hcp Cu
functional: DFT (PBEsol)
remark: without LO-TO splitting
top zone-centre optical mode: 255 1/cm

Ga2Al3P5 [I-4m2], at 3 GPa
functional: DFT (PBE)
remark: without LO-TO splitting
top zone-centre optical mode: 475 1/cm

GdScTe2 [R-3m, no. 166]
functional: SevenNet-0 (machine-learned potential)
remark: without LO-TO splitting
top zone-centre optical mode: 200 1/cm

MoCuCo2 [P4/mmm, no. 123]
functional: SevenNet-0 (machine-learned potential)
remark: doubtful: it relaxed to a cell whose proportions differ from the given one's by over 8%; without LO-TO splitting
top zone-centre optical mode: 256 1/cm

CuPt-ordered GaAlAs2, under 2 GPa
functional: DFT-LDA
remark: without LO-TO splitting
top zone-centre optical mode: 376 1/cm

Si7C4Ge3 [R3m, no. 160]
functional: PET-MAD-S 1.6 (machine-learned potential)
remark: without LO-TO splitting
top zone-centre optical mode: 816 1/cm

Ba3LaAs2 [Immm, no. 71]
functional: MACE-MPA-0 (machine-learned potential)
remark: without LO-TO splitting
top zone-centre optical mode: 121 1/cm

cubic GaAs, under biaxial strain of -1.5% in the (001) plane
functional: optB88-vdW
remark: without LO-TO splitting
top zone-centre optical mode: 259 1/cm
experimental value: unstrained GaAs (F-43m): highest zone-centre phonon 269.1 cm⁻¹ (polycrystal, 295 K, micro-Raman)

La2MnTiO6 [Fm-3m]
functional: DFT (PBEsol)
remark: without LO-TO splitting
top zone-centre optical mode: 751 1/cm

CuAu-ordered Ga2PAs [P-4m2]
functional: GFN1-xTB (tight binding)
remark: without LO-TO splitting
top zone-centre optical mode: 296 1/cm

PbBr2 [Cmce, no. 64], under biaxial strain of +1% in the (001) plane, other dimensions fixed
functional: rev-vdW-DF2
remark: without LO-TO splitting
top zone-centre optical mode: 140 1/cm

HfZr3O8 [C222], +3% biaxial strain in the (100) plane
functional: DFT-LDA
remark: without LO-TO splitting
top zone-centre optical mode: 793 1/cm

ScBiO3 [R3c, no. 161]
functional: DFT (PBEsol)
remark: without LO-TO splitting
top zone-centre optical mode: 649 1/cm

AsSbSeTe2, sheet
functional: PET-OMat-S (machine-learned potential)
remark: without LO-TO splitting
top zone-centre optical mode: 190 1/cm

ThInTe [P4/nmm, no. 129]
functional: PET-OMat-S (machine-learned potential)
remark: without LO-TO splitting
top zone-centre optical mode: 143 1/cm

Li2LuInO4 [I-4m2, no. 119]
functional: DFT (PBE)
remark: without LO-TO splitting
top zone-centre optical mode: 522 1/cm